Ga1 In3 Se3 Te1 in P3m1, neutral O interstitial, 32-atom simulation cell / HSE06@PBE / calculated widest gap near the Fermi level 1.083 eV / calculated gap between filled and empty levels 1.083 eV
Ge1 N8 Si5 in R-3m, neutral vacancy on the Si sublattice (4-fold site), 28-atom simulation cell / PBEsol+D3(BJ) / calculated widest gap near the Fermi level 2.000 eV / calculated gap between filled and empty levels 0.000 eV
Bi3 Ge1 Sb1 Te7 in P3m1, Se-on-Te substitution (site 6 of 7), substituted fraction x = 1/21 / HSE06@PBE / calculated widest gap near the Fermi level 0.550 eV / calculated gap between filled and empty levels 0.550 eV
Al3 As1 Sb2 in Cm, neutral As on the Sb site, 30-atom simulation cell / SCAN / calculated widest gap near the Fermi level 1.342 eV / calculated gap between filled and empty levels 1.342 eV
Al2O3 in R3m / PBEsol / calculated widest gap near the Fermi level 3.848 eV / calculated gap between filled and empty levels 3.848 eV; vs lab value: Al2O3 (phase not stated): band gap = 8.8 eV
Ge1 N4 Si1 Zn2 in Pc / HSE06@PBE / calculated widest gap near the Fermi level 3.926 eV / calculated gap between filled and empty levels 3.926 eV
WMoSSe3 in P3m1 / HSE06@PBE / calculated widest gap near the Fermi level 1.303 eV / calculated gap between filled and empty levels 1.303 eV
strontium gallium phosphide (Sr3GaP3) in Cmce, neutral vacancy on the Sr sublattice (8-fold site), 28-atom simulation cell / PBE / calculated widest gap near the Fermi level 0.661 eV / calculated gap between filled and empty levels 0.000 eV
Ge1 N4 Si2 in Pm, neutral vacancy on the N sublattice (site 5 of 8), 28-atom simulation cell / PBE0 / calculated widest gap near the Fermi level 1.823 eV / calculated gap between filled and empty levels 0.000 eV
rubidium manganese sulfide (Rb2MnS2) in Ibam, neutral vacancy on the S sublattice, 30-atom simulation cell / PBE0 (remark: not the ground state) / calculated widest gap near the Fermi level 2.266 eV / calculated gap between filled and empty levels 2.266 eV / net spin moment of the cell 30 μB / largest spin moment on one atom 4.341 μB
barium zirconium hafnium oxide (Ba2ZrHfO6) in P4/mmm, Cl-on-O substitution (next to 1 Hf and 1 Zr), Cl doping level: 16.7% / r²SCAN / calculated widest gap near the Fermi level 1.894 eV / calculated gap between filled and empty levels 0.000 eV
KLaTi2O6 in P4/mmm / HSE06 / calculated widest gap near the Fermi level 3.270 eV / calculated gap between filled and empty levels 3.270 eV
CoAl2O4 spinel, Au-on-Co substitution, substituted fraction x = 1/4 / vdW-DF (remark: doubtful: the moment doesn't fit the electron count, so bands are partly filled on this k-mesh) / calculated widest gap near the Fermi level 0.824 eV / calculated gap between filled and empty levels 0.000 eV; vs lab value: CoAl2O4 (Fd-3m): band gap = 3.9 eV (powder, nanostructure, diffuse reflectance)
cesium rubidium palladium chloride (CsRbPdCl6) in F-43m, neutral vacancy on the Cl sublattice, 36-atom simulation cell / B3LYP / calculated widest gap near the Fermi level 2.143 eV / calculated gap between filled and empty levels 2.143 eV / largest spin moment on one atom 0.467 μB
defect chalcopyrite ZnAl2Se4, neutral vacancy on the Al sublattice (site 1 of 2), 35-atom simulation cell / PBE0@PBE (remark: doubtful) / calculated widest gap near the Fermi level 1.920 eV; vs lab value: undoped ZnAl2Se4 (I-4): band gap = 3.52 eV (13 K, optical energy gap)
Li6O2ClBr in P4/mmm / PBEsol / calculated widest gap near the Fermi level 4.488 eV / calculated gap between filled and empty levels 4.488 eV